Computed values

[PET-MAD, on structures that it relaxed and DFT didn't] MgIrO4 (space group Cmmm), (010) surface (remark: on (010), nearest to O): barrier to splitting gaseous H2O by a learned potential, which relaxed the structures = 0.74 eV, barrier to splitting adsorbed H2O by a learned potential, which relaxed the structures = 1.46 eV, transition-state energy for splitting H2O by a learned potential, which relaxed the structures = 0.74 eV
[r2SCAN meta-GGA] Sr4Al6O12Se (space group I-43m) (remark: without LO-TO splitting): top optical phonon = 937 cm⁻¹
[r2SCAN+rVV10] Ca3Au2Bi2 (space group Cmmm): shear modulus = 20 GPa, Young's modulus = 53 GPa
[r2SCAN meta-GGA] Hf₄N₅ (space group I4/m): net moment = 0.00 μB per atom
[r2SCAN meta-GGA] pyrochlore La2Ti2O7 (space group Fd-3m): density = 5.69 g/cm³, energy above competing phases = 62 meV/atom, cohesive energy = 6.95 eV/atom [measured: La2Ti2O7 (P21): density = 5.6 g/cm³]
[r2SCAN meta-GGA] AlSr₂Zn (space group R3m): net moment = 0.00 μB per atom
[vdW-DF3-opt2] GeOSm (space group R3̄m) (remark: 4f levels left out): theoretical least direct gap = 1.16 eV
[HSE06 hybrid DFT] akimotoite (MgSiO3) (space group R-3): theoretical band gap = 8.14 eV [measured: MgSiO3 (enstatite, Pbca): band gap = 8.8 eV (300 K, normal-incidence specular reflectance)]
[r2SCAN meta-GGA] Cu₂Ni₁₅Sc₂ (space group R3̄m): energy of formation = -0.14 eV per atom
[r2SCAN+rVV10] Lu3PdAl3Ge2 (space group P-62m): shear modulus = 68 GPa, Young's modulus = 168 GPa
[HSE06 hybrid DFT] Bi₁₄Mo₅O₃₆ (space group C2): theoretical least direct gap = 3.66 eV, theoretical band gap with spin-orbit coupling = 3.48 eV
[evGW0 from r2SCAN] NaCl-type magnesium selenide: least direct gap by evGW0 = 4.42 eV [measured: MgSe (zincblende, F-43m): band gap = 4.0 eV]
[r2SCAN meta-GGA] ytterbium (Yb) (space group Fm3̄m), no spin: volume = 35.1 Å³ per atom [measured: Yb (Fm-3m): volume = 41.28 Å³/atom (diffraction)]
[r2SCAN+rVV10] DyNd (space group R3m) (remark: 4f moments left out): net moment = 0.02 μB per atom
[r2SCAN meta-GGA] GaSe₄Y₅ (space group I4/m), neutral Y-site vacancy (VY): change of the net moment by a vacancy = 0.00 μB
[r2SCAN meta-GGA] LuRh₇ (space group Fm3̄m): bulk modulus = 234 GPa
[r2SCAN+rVV10] SrRh4Bi12 (space group Im-3), (100) surface: surface energy = 0.76 J/m²
[the study of doping limits (r2SCAN, against HSE06's band edges)] CdZn3O4 (space group Pmn21): n-type doping limit below the conduction-band bottom = -1.72 eV, p-type doping limit above the valence-band top = 0.15 eV
[r2SCAN meta-GGA] AsCu₄LaP₂ (space group P4/nmm): energy of formation = -0.52 eV per atom
[HSE06 hybrid DFT] MgO₃Zn₂ (space group Imm2): volume = 11.9 Å³ per atom
[GGA-PBEsol] half-Heusler BiCuMg: theoretical band gap = 0.00 eV
[GGA-PBEsol] Fe₃GaSi₂ (space group P3̄m1): bulk modulus = 245 GPa
[r2SCAN meta-GGA] Ca₃Mg₂Ni₁₃ (space group R3̄m): largest atomic moment = 0.53 μB, magnetisation = 0.21 T, size of the spin polarisation at Fermi level = 40 %, lead of parallel spins over the best other order = 21 meV per magnetic atom
[rev-vdW-DF2] barium (Ba) (space group Fm3̄m): density = 3.83 g/cm³, states at Fermi level = 1.688 per eV per atom [measured: Ba (bcc, Im-3m): density = 3.62 g/cm³ (293 K)]
[r2SCAN meta-GGA] HoTl (space group Pm-3m), (211) surface: work function = 3.35 eV
[r2SCAN+rVV10] La₂SnZn₅ (space group Amm2): surface energy of the lowest termination of the easiest face = 0.79 J/m²
[r2SCAN meta-GGA] FeMg₆O₈ (space group Fm3̄m): largest atomic moment = 3.18 μB, magnetisation = 0.32 T, lead of parallel spins over the best other order = 8 meV per magnetic atom
[r2SCAN meta-GGA] Y4GeS3 (space group R-3m), (01-18) surface: work function = 2.84 eV
[HSE06 hybrid DFT] F₄₈In₈P₇Tc (space group P1): theoretical band gap = 2.00 eV
[r2SCAN meta-GGA] Ca₂Ge₇Pd₁₂ (space group P6̄): volume = 16.5 Å³ per atom
[HSE06+D3] AgAlSnTe₄ (space group I4̄): theoretical least direct gap = 1.73 eV, theoretical band gap with spin-orbit coupling = 0.78 eV, density = 5.81 g/cm³, energy above competing phases = 27 meV/atom
[r2SCAN meta-GGA] Lu2OsIr3 (space group P63/mmc): bulk modulus = 231 GPa